With GGA-PBEsol, we obtain for RhPtTi2 in P4/mmm, no. 123 (using the RhPtAl2 cell parameters) an electronic DOS in a window of about ±0.2 eV centered on the Fermi energy of 1.300 states/eV per atom and a Fermi velocity averaged over the Fermi surface of 3.415 10⁵ m/s.
With r2SCAN meta-GGA, we obtain for Li8SeO3 in Pm-3m a computed Eg of 3.36 eV.
As measured, Sr (Fm-3m) has a volume of 56.32 Å³/atom (diffraction). Calculations on α-Sr with GGA-PBEsol yield a cell volume per atom of 51.8 Å^3/atom.
Experiment gives unstrained SiC (3C, F-43m) a hole mass of 0.45 m_e. Calculations on 3C-SiC in F-43m (-2% uniaxial strain along [110]) with GGA-PBEsol yield a hole effective mass (harmonic mean over directions) of 0.502 m0, an E_strained − E_unstrained of 6.558 meV/atom and an axial stress under uniaxial loading (tensile positive) of -9.579 GPa.
In the lab, AgGaTe2 (I-42d) shows a density of 6.05 g/cm³ (chalcopyrite, X-ray) and a = 6.301, c = 11.96 Å (chalcopyrite, 298 K). With GGA-PBEsol, we obtain for chalcopyrite AgGaTe2 a calculated density of 6.021 g/cm3, an average distance from each atom to its closest neighbor of 2.663 Å, a lattice parameter along the a axis of 6.271 Å, a lattice constant c of 12.14 Å and an average Ag-site bond length (4 nearest neighbors) of 2.736 Å.
Calculations on antifluorite Na2Se ((110)-plane biaxial strain: +2%, cell clamped out of plane) with GGA-PBE yield a computed Eg of 1.97 eV.
Calculations on NaGe3 in Pm-3m, no. 221 with GGA-PBEsol (remark: without LO-TO splitting) yield a top zone-centre optical mode of 230 cm⁻¹.
With r2SCAN meta-GGA, we obtain for TaWTi2 in Fm-3m, no. 225 a cell volume per atom of 16.6 Å^3/atom.